Calculated properties

PBEsol gives the (11-20) Ga2 Y1 surface (space group P6/mmm, hexagonal) (4.2 Å thick film) (remark: doubtful: it includes the strain energy of another functional's geometry) a surface energy σ of 1.4 J/m².
PBE gives the (100) Si4 Ta1 W1 surface (space group Cmmm, orthorhombic) (9.1 Å thick film) a calculated bandgap of 0.0 eV.
PBE gives the (100) Ge1 Pt2 Si1 surface (space group Pmn21, orthorhombic) (3.7 Å thick film) a DOS near EF (about ±0.2 eV) of 0.483 states/eV per atom.
PBE+D3(BJ) predicts that a two-dimensional structure of Hf1 Sr1 Te6 (space group Amm2, orthorhombic) (2 monolayers) (remark: doubtful) has a cleaving energy of 0.6 J/m².
PBE gives the (010) Ag3 Br4 Li1 surface (space group C2/m, monoclinic) (6.1 Å thick film) a mean nearest-neighbour distance of 2.648 Å, a z_max − z_min of the slab's atomic positions of 4.141 Å and a shortest interatomic distance d_min of 2.447 Å.
r2SCAN+rVV10 predicts that the (010) Al1 In3 P4 surface (space group Cm, monoclinic) (4.1 Å thick film) has a calculated bandgap of 2.2 eV. In experiments on Al1 In3 P4 (alloy, P63mc), the band gap is 2.05 eV (nanostructure, 300 K, cathodoluminescence).
PBE gives Sc3AlO6 (space group R3) a calculated bandgap of 4.4 eV.
PBE predicts that the (11-20) Al3 Cu1 Pt1 surface (space group P3m1, trigonal) (4.2 Å thick film) has an E_vac − EF of 4.6 eV.
LDA predicts that RuNi (space group C2/m) has a formation enthalpy of 0.1 eV per atom.
rev-vdW-DF2 predicts that Mo1 O6 W1 (space group Amm2, orthorhombic) has a calculated bandgap of 0.2 eV.
PBEsol predicts that the (001) orthorhombic BaBr2 surface (space group Pnma, orthorhombic) (4.9 Å thick film) has a surface energy σ of 0.1 J/m².
LDA gives a Cl substitutional on S (site 2 of 2) in In2 S1 Se1 (space group R3m, rhombohedral) (sublattice concentration 1/8) (remark: doubtful: the moment doesn't fit the electron count, so bands are partly filled on this k-mesh) a total spin magnetic moment of the cell of 0.555 μ_B and a largest local spin magnetic moment μ_spin of 0.084 μ_B.